First-principles data

We ran r²SCAN+rVV10 on Cs3Sb7 in P21 and found that its mass density is 4.66 g/cc, its E_hull (compound itself excluded from the hull) is 68 meV/atom and its E_coh per atom is 2.53 eV atom⁻¹.
We ran DFT-r2SCAN on Co2AlB2 in Cmmm and found that its bulk modulus B_0 is 234 GPa.
When LuWO4Cl in C2/m is calculated with DFT-PBE, the atomic volume is 17 Å^3/atom.
When RbTlF3 in Fm-3m is calculated with DFT-r2SCAN, the calculated energy band gap is 2.3 eV.
When PbVF6 in Fm-3m is calculated with r²SCAN+U, the atomic volume is 20 Å^3/atom.
We ran DFT-r2SCAN on technetium tetrafluoride (TcF4) in Cmce and found that its E_f is -2.3 eV atom⁻¹.
We ran DFT-PBE on ZrTiNb in P3m1 and found that its mass density is 6.59 g/cc, its E_hull (compound itself excluded from the hull) is 86 meV/atom, its E_coh per atom is 6.07 eV atom⁻¹ and its total density of states (TDOS) at E_F is 1.35 per eV per atom.
We ran r²SCAN+rVV10 on NaZn2GaSe4 in R-3m and found that its total magnetic moment per atom is 0.0 μB/atom.
When Ti3Nb6Se in Cmcm is calculated with r²SCAN+rVV10, the total magnetic moment per atom is 0.0 μB/atom.
We ran DFT-r2SCAN on bromine trifluoride (BrF3) in Cmc21 and found that its total magnetic moment per atom is 0.0 μB/atom.
When TaPt3 in Pmmn is calculated with DFT-PBE, the mass density is 19.98 g/cc, the E_hull (compound itself excluded from the hull) is -94 meV/atom, the E_coh per atom is 6.91 eV atom⁻¹ and the total density of states (TDOS) at E_F is 0.57 per eV per atom.
We ran DFT-PBE on Sb4Te2Se in R-3m and found that its calculated energy band gap is 0.0 eV.
We ran DFT-r2SCAN on Fe3Ir3Ga2 in P4/mmm and found that its total magnetic moment per atom is 1.2 μB/atom.
When FeThI5Br in C2/m is calculated with r²SCAN+U, the total magnetic moment per atom is 0.0 μB/atom.
When Cs2NiFeO4 in C2 is calculated with r²SCAN+U, the largest atomic magnetic moment is 3.62 μ_B, the magnetization is 0.00 T and the min(E_non-FM) − E_FM is -351 meV per magnetic atom.
When PbS2O3 in P-1 is calculated with DFT-PBE, the mass density is 4.92 g/cc, the E_hull (compound itself excluded from the hull) is 87 meV/atom and the E_coh per atom is 4.11 eV atom⁻¹. In the lab, PbS2O3 (Pbca) shows a density of 5.18 g/cm³ (298 K).
When GdPaO4 in I41/amd is calculated with DFT-r2SCAN, the modulus of elasticity in shear is 83 GPa and the modulus of elasticity is 221 GPa.
When ThIrI in P4/nmm is calculated with DFT-r2SCAN, the atomic volume is 31 Å^3/atom.
When popovite (Cu5O2(AsO4)2) is calculated with a test of r²SCAN's magnetic order (no splitting calculated), the mean altermagnetic spin-splitting energy calculated with the HSE06 hybrid functional is 0.000 eV.
When Li2AlF5 in P-3 is calculated with DFT-r2SCAN, the E_f is -3.5 eV atom⁻¹.
When beryllium nitride (Be3N2) in P63/mmc is calculated with DFT-PBE, the mass density is 2.66 g/cc and the E_coh per atom is 5.38 eV atom⁻¹. When it is measured, the density is 2.71 g/cm³ (β, hexagonal, theoretical (X-ray) density).
When lithium cobalt oxide (LiCoO2) in C2/m is calculated with DFT-r2SCAN, the E_f is -1.7 eV atom⁻¹. When LiCoO2 (R-3m) is measured, the formation enthalpy is -679.6 kJ/mol (powder, 300 K).
When KNi4Sb2 in R-3m (compare: mixture) is calculated with DFT (LDA), the calculated Kohn–Sham gap in the local-density approximation (LDA) is 0.00 eV.
We ran DFT-r2SCAN on AgCrTiS4 in Imma and found that its mass density is 4.14 g/cc, its E_hull (compound itself excluded from the hull) is 4 meV/atom and its E_coh per atom is 4.33 eV atom⁻¹.
We ran DFT-r2SCAN on Y2MnFeO6 in P21/c and found that its total magnetic moment per atom is 0.0 μB/atom.
When Li2MgGeO4 in C2221 is calculated with DD-r²SCANH with spin-orbit coupling, the DD-r2SCANH minimum direct gap minus fundamental gap is 0.00 eV.
We ran DFT-PBE on cesium aluminate (CsAlO2) in P63mc and found that its atomic volume is 18 Å^3/atom. In experiments on CsAlO2 (Fd-3m), the volume is 16.60 Å³/atom (diffraction).
When rubidium indium diselenide (RbInSe2) in R-3m is calculated with DFT-HSE06, the calculated min. direct gap is 2.17 eV.
When KAg2NbS4 in Pma2 is calculated with DFT-HSE06, the calculated energy band gap is 2.4 eV.
We ran DFT-r2SCAN on Mn2GeSi2 in Pcca and found that its mass density is 5.90 g/cc, its E_hull (compound itself excluded from the hull) is 207 meV/atom, its E_coh per atom is 3.99 eV atom⁻¹ and its total density of states (TDOS) at E_F is 0.22 per eV per atom.
When ytterbium oxybromide (YbOBr) in P4/nmm is calculated with DFT-PBE, the mass density is 6.60 g/cc, the E_hull (compound itself excluded from the hull) is 9 meV/atom, the E_coh per atom is 4.45 eV atom⁻¹ and the total density of states (TDOS) at E_F is 1.57 per eV per atom. Experimentally, YbOBr (P4/nmm) has a density of 7.504 g/cm³.
We ran r²SCAN+rVV10 on InGa4BiSb4 in I-4 and found that its total magnetic moment per atom is 0.0 μB/atom.